HCdOCl (space group P63mc) by r²SCAN => volume 15.1 Å³ per atom; vs expt.: volume = 14.87 Å³/atom (diffraction)